{"compound": "CsS2O6", "space_group": "Fd-3m", "method": "r²SCAN+D4", "volume [Å³/atom]": 10.9}
{"compound": "Ba2SrHf3O9", "space_group": "P-3m1", "method": "SevenNet-l3i5 (machine-learned potential)", "volume [Å³/atom]": 14.6}
{"compound": "MgSnPbBr6", "space_group": "P312", "system": "at a pressure of 4 GPa", "method": "CHGNet 0.3.0 (machine-learned potential)", "remark": "doubtful: it relaxed to a cell whose proportions differ from the given one's by over 8%", "volume [Å³/atom]": 28.8}
{"compound": "VTe4", "space_group": "C2/c", "method": "r²SCAN+D3(BJ)", "volume [Å³/atom]": 28.9}
{"compound": "Cs2Zn2Cl3Br3", "space_group": "P-6m2", "system": "(10-10)-plane biaxial strain: +2.4%", "method": "PBEsol+D3(BJ)", "volume [Å³/atom]": 28.2}
{"compound": "GeAs2S2Te2", "space_group": "Cm", "system": "at 4 GPa", "method": "rev-vdW-DF2", "volume [Å³/atom]": 24.3}
{"compound": "KCNSe", "space_group": "Pbcm", "method": "vdW-DF", "volume [Å³/atom]": 24.6}
{"compound": "NaAgCl2", "space_group": "R-3m", "method": "PET-OMat-S (machine-learned potential)", "volume [Å³/atom]": 22.6}
{"compound": "RuCoPtSi6", "space_group": "Imm2", "method": "PBE", "volume [Å³/atom]": 14.7}
{"compound": "SnHfSi2Se8", "space_group": "Pmmm", "method": "SevenNet-0 (machine-learned potential)", "remark": "doubtful: it relaxed to a cell whose proportions differ from the given one's by over 8%", "volume [Å³/atom]": 27.1}
{"compound": "Si4CSn3", "space_group": "Pm", "system": "+3% uniaxial strain along [010]", "method": "r2SCAN", "volume [Å³/atom]": 22.2}
{"compound": "T′-La2CuO4", "system": "+1.5% [100] uniaxial strain", "method": "PBEsol", "volume [Å³/atom]": 14.1, "lab value": "unstrained La2CuO4 (Cmce): volume 13.63 Å³/atom (diffraction)"}